DFT results

1. tungsten platinum silicide W₃Pt₂Si₄ [C2/m, No. 12]: r²SCAN volume 14.4 Å³/atom
2. titanium tantalum niobium nitride TiTa₂NbN₄ [R3m, No. 160], at 4 GPa: PET-MAD-S 1.6 (machine-learned potential) volume 10.3 Å³/atom
3. lanthanum zinc titanium oxide La₂ZnTi₃O₁₀ [I4̄m2, No. 119], +0.5% biaxial strain in the (001) plane: SevenNet-l3i5 (machine-learned potential) volume 12.7 Å³/atom
4. indium nitride InN [P6₃/mmc, No. 194]: GFN1-xTB (tight binding) volume 15.2 Å³/atom; vs expt.: InN (P63mc): volume = 15.39 Å³/atom (diffraction)